At the PBEsol level, BaCa2F6 (P-3m1) (-1.6% biaxial strain in the (0001) plane) shows a calculated smallest valence-to-conduction band gap at the same k-point of 6.640 eV.

According to HSE06@PBE, ordered Hf0.25Zr0.75O2 (P-4m2, tetragonal) has a calculated smallest valence-to-conduction band gap at the same k-point of 6.142 eV.

According to HSE06, GeSiO4 (F-43m) has a calculated smallest valence-to-conduction band gap at the same k-point of 5.984 eV.

According to HSE06@PBE, ordered In0.625Ga0.375Se (P3m1, trigonal) (+1.2% [0001]/[1-100] shear strain) has a calculated smallest valence-to-conduction band gap at the same k-point of 1.015 eV.

At the PBEsol level, ordered Si0.5Ge0.5 (P63mc, hexagonal) shows a calculated smallest valence-to-conduction band gap at the same k-point of 0.265 eV.

At the rSCAN level, a freestanding sheet of aluminum nitride shows a calculated smallest valence-to-conduction band gap at the same k-point of 4.122 eV.

According to r2SCAN+D4, MgZn4O5 (I-4m2) has a calculated smallest valence-to-conduction band gap at the same k-point of 1.545 eV. In the lab, Zn0.8Mg0.2O (alloy, Fm-3m) shows a smallest direct gap of 4.73 eV (film, abstract says band gap).

According to PBE, the magnesium vanadium oxide Mg4V2O9 (P-3c1, trigonal) has a calculated smallest valence-to-conduction band gap at the same k-point of 1.990 eV.

At the PBEsol level, a freestanding sheet of gallium(III) nitride shows a calculated smallest valence-to-conduction band gap at the same k-point of 2.590 eV.

According to r2SCAN, ordered KLi4Ta0.5Nb0.5O5 (P1, triclinic) has a calculated smallest valence-to-conduction band gap at the same k-point of 4.645 eV.

At the HSE06@PBE level, ordered Ga0.8Al0.2As (Imm2, orthorhombic) ([100] axis strained uniaxially by -2.25%) shows a calculated smallest valence-to-conduction band gap at the same k-point of 1.412 eV. Measurements on Ga0.8Al0.2As (alloy, F-43m) find a band gap of 1.76 eV (film, low temperature, -400 mV bias, photocurrent onset).

At the PBE+D3(BJ) level, cubic BAs (F-43m) shows a calculated smallest valence-to-conduction band gap at the same k-point of 3.299 eV. Measurements on it find a smallest direct gap of 4.12 eV (zinc blende, 300 K, spectroscopic ellipsometry).

According to PBE, AuCuO (Cmme) has a calculated smallest valence-to-conduction band gap at the same k-point of 0.173 eV.

According to revPBE+D3(BJ)+SOC, Cl1 F1 Sr1 (P4/nmm, tetragonal) (lattice parameters set to BaFCl values) has a calculated smallest valence-to-conduction band gap at the same k-point of 5.238 eV.

At the GW (G0W0@LDA) level, rock salt calcium sulphide ((001) biaxial strain, ε = +0.75%) shows a calculated smallest valence-to-conduction band gap at the same k-point of 5.114 eV. Measurements on unstrained CaS (Fm-3m) find a smallest direct gap of 5.3 eV.

According to PBE0@PBE, cubic potassium hexabromotellurate has a calculated smallest valence-to-conduction band gap at the same k-point of 3.526 eV.

According to mBJ, RuSbAs (Pmn21) (-1% biaxial strain in the (010) plane) has a calculated smallest valence-to-conduction band gap at the same k-point of 0.680 eV.

According to GW (G0W0@PBE), Bi1 Se1 Te1 Tl1 (R3m, rhombohedral) ((0001) biaxial strain, ε = -2%) has a calculated smallest valence-to-conduction band gap at the same k-point of 0.549 eV.

At the HSE06 level, tungsten triselenide (P-421m, tetragonal) ((001) biaxial strain, ε = +1.6%) shows a calculated smallest valence-to-conduction band gap at the same k-point of 1.080 eV.

At the LDA level, Bi1 Cu1 O1 S1 (P4/nmm, tetragonal) (lattice parameters set to BiCuSeO values) shows a calculated smallest valence-to-conduction band gap at the same k-point of 0.299 eV. In experiments on unstrained Bi1 Cu1 O1 S1 (P4/nmm), the band gap is 1.07 eV (approximate).

According to LDA, ordered Hg0.5Cd0.5S0.75Se0.25 (P3m1, trigonal) ((11-20) biaxial strain, ε = -1%) (remark: doubtful: the gap is so narrow that the bands may be crossed or inverted) has a calculated smallest valence-to-conduction band gap at the same k-point of 0.064 eV.

At the r2SCAN level, Nb2O5 (P2/m) shows a calculated smallest valence-to-conduction band gap at the same k-point of 2.888 eV. In the lab, Nb2O5 (orthorhombic, Pbam) shows a band gap of 3.5 eV.

At the LAK level, rock salt scandium mononitride (Fm-3m, cubic) shows a calculated smallest valence-to-conduction band gap at the same k-point of 1.548 eV. Measurements on it find a smallest direct gap of 2.1 eV (rock-salt).

At the PBE level, Sr2AgGaO4 (P4/mmm) (+4.5% shear strain between [110] and [001]) shows a calculated smallest valence-to-conduction band gap at the same k-point of 1.685 eV.